Crystal & Space group & System & Theory & Remark & Result & experiment \\
\hline
TiVC$_2$ & P4/mmm, #123 & - & AM05 & doubtful: it includes the strain energy of another functional's geometry & ΔE$_f$ -0.7 eV atom⁻¹ & - \\
CdZn$_3$Se$_2$Te$_2$ & Pm, #6 & 1.5 GPa & DFT (PBEsol) & - & electron band mass 0.08 mₑ & - \\
beta-KP$_2$BiSe$_6$ & - & - & r2SCAN meta-GGA & doubtful: it includes the strain energy of another functional's geometry & ΔE$_f$ -0.5 eV atom⁻¹ & - \\
Ta$_2$NbN$_3$ & P-6, #174 & (10-10)-plane biaxial strain: -1% & DFT (PBEsol) & doubtful: the average over energy may be far from the value at the Fermi level itself, and can even change the other way & density of states within about 0.2 eV of the Fermi energy 0.104 states/eV per atom & - \\
NaAsF6 & Fm-3m & on the lattice of NaSbF6 & DFT (PBEsol) & - & G$_{Hill}$ 5.32 GPa; Hill Young's modulus E$_H$ 13.35 GPa; c$_{11}$ 19.63 GPa; c$_{12}$ 3.85 GPa; c$_{44}$ 4.06 GPa & - \\
VRuO$_4$ & Cmmm, #65 & uniaxial [001] strain of -1.2% & DFT (PBE) & - & calculated energy band gap 0.0 eV & - \\
Sc$_2$PBr$_2$Cl & Pmmm, #47 & (010)-plane biaxial strain: +2% & DFT (PBE) & - & density of states within about 0.2 eV of the Fermi energy 0.346 states/eV per atom; energy difference ΔE with respect to the unstrained lattice 8.428 meV atom⁻¹; average in-plane stress (tensile positive) 2.659 GPa & - \\
ZrSi & P63/mmc & -0.8% biaxial strain in the (0001) plane & DFT (PBEsol) & - & average volume per atom 20 Å³/atom & unstrained ZrSi (Cmcm): volume 17.49 Å³/atom (diffraction) \\
SnGeO$_4$ & Pmn2$_1$, #31 & - & r2SCAN meta-GGA & - & calculated energy band gap 1.3 eV & - \\
MgO & - & uniaxial [111] strain of -0.8% & GW (G0W0@PBE) & - & calculated lowest direct bandgap 7.662 eV & unstrained MgO (Fm-3m): band gap 7.7 eV (direct, optical) \\
rock-salt SrO & Fm-3m & +2% uniaxial strain along [001], other dimensions held & SCAN & - & energy difference ΔE with respect to the unstrained lattice 4.588 meV atom⁻¹; uniaxial stress (tension positive) 3.289 GPa & - \\
B$_2$NP & P3m1, #156 & - & PET-OMat-S (machine-learned potential) & without LO-TO splitting & highest Γ-point phonon frequency 960 cm-1 & - \\